First-principles data

Ca4FeNi2C5 in C2/m, no. 12, (001) biaxial strain, ε = +3% by MACE-MPA-0 (machine-learned potential) (remark: not the ground state) -> volume per atom 16.1 Å^3/atom
Ti3TaNb2GeSi2 in Amm2, no. 38 by PBEsol -> density of states within about 0.4 eV of the Fermi energy 0.779 states/eV per atom
Ni2BrCl3 in P-1, no. 2, ordered P-1 structure with 43% unlike-atom pairs by SevenNet-0 (machine-learned potential) (remark: doubtful: it includes the strain energy of another functional's geometry) -> E − E(P1 order, 50% unlike pairs) -2.468 meV per atom
manganous sulfide (MnS) in P42/mnm, no. 136, under an applied pressure of 2.5 GPa by PBEsol -> harmonic mean of the directional hole effective masses 2.474 m₀, maximum atom-resolved spin moment 3.483 μ_B [observed: MnS (Fm-3m) at ambient pressure: ordered moment = 4.54 μB (powder, for Mn, 4.2 K, neutron diffraction)]
Co2Pt in C2/m, no. 12, collinear uudd ordering by MVS -> maximum atom-resolved spin moment 1.935 μ_B
Sc3CAs in Cmcm, no. 63 by r2SCAN -> lattice parameter a 3.566 Å, b lattice parameter 11.22 Å, length of lattice vector c 8.657 Å, calculated density 4.252 g cm⁻³, mean NN distance 2.391 Å
CMn2 in C2/m, spins up-up-down-down by WC -> net magnetic moment μ 0.00 μB/atom
MoMn3Pd12 in P4/mmm, no. 123, under an applied pressure of 3 GPa by PBEsol -> net magnetic moment μ 0.84 μB/atom